Calculated properties

Compound; Space group; Case; experiment; Method; Mean atomic volume [Å^3/atom]
LaLu8Y7O16(O2)8; #8; -; -; r2SCAN; 13
EuGaSn; #194; -; volume 26.69 Å³/atom (292 K, diffraction); r2SCAN; 27
NaGe3Te4; #65; -; -; r²SCAN+rVV10; 27
CuIn3Se5; #43; -; -; r2SCAN; 27
In5As3Se3; #25; -; -; r²SCAN+rVV10; 29
Sc2AsS; #166; -; -; r²SCAN+rVV10; 19
Ti5In2Sb; #139; -; -; r2SCAN; 18
Ca3In2As4; Pnnm; -; -; r2SCAN; 26
BeB2C2; Pmmn; -; -; r2SCAN; 8
Sc2NiGa8; #123; -; -; r2SCAN; 16
Sr4Zn3Ga; #25; -; -; r2SCAN; 31
RbRu2S2; #139; -; -; r2SCAN; 20
Zn8Ti7RuN16; P1; no spin; -; r²SCANh; 12
ZrTaCu; #129; -; -; r2SCAN; 18
La5In2; #72; -; -; r2SCAN; 34
ZrBeAsP; #9; -; -; r2SCAN; 18